First-principles data

We ran DFT-PBEsol on V3O4 in Fd-3m (biaxially strained by +2.4% in the (001) plane, cell otherwise fixed) and found that its net magnetic moment μ is 0.95 μB per atom.
We ran DFT-PBEsol on TaNbAsP in Imm2 ((010) in-plane biaxial strain of +1.5%) and found that its atomic volume is 16.6 Å^3/atom.
We ran HSE06@PBE on PbSb2O6-type SrSb2O6 in P-31m (+3% biaxial strain in the (0001) plane, other dimensions held) and found that its calculated minimum direct band gap is 4.016 eV.
We ran DFT (r2SCAN) on SnS2 in Fd-3m (+1% [110] uniaxial strain) and found that its calculated energy band gap is 1.48 eV. Measurements on unstrained SnS2 (2H, P-3m1) find a band gap of 2.2 eV (indirect).
We ran DFT (LDA) on Sn3CuO4 in P4mm ((100) in-plane biaxial strain of -0.8%) (remark: doubtful: the run may have ended in a false, metastable or unconverged electronic or spin state) and found that its net magnetic moment μ is 0.04 μB per atom.
When Pt2PdRuGe2Si2 in Pm is calculated with MACE-MPA-0 (machine-learned potential), the lowest ω_opt(Γ) (< 0 if imaginary) is 63.78 cm^-1.
We ran GFN1-xTB (tight binding) on W2SSe3 in P3m1 (-1% [1-100] uniaxial strain) and found that its calculated energy band gap is 1.39 eV.
We ran DFT-PBE on ZrAs2 in Pnma and found that its atomic volume is 19.4 Å^3/atom. In the lab, it shows a volume of 18.87 Å³/atom (diffraction).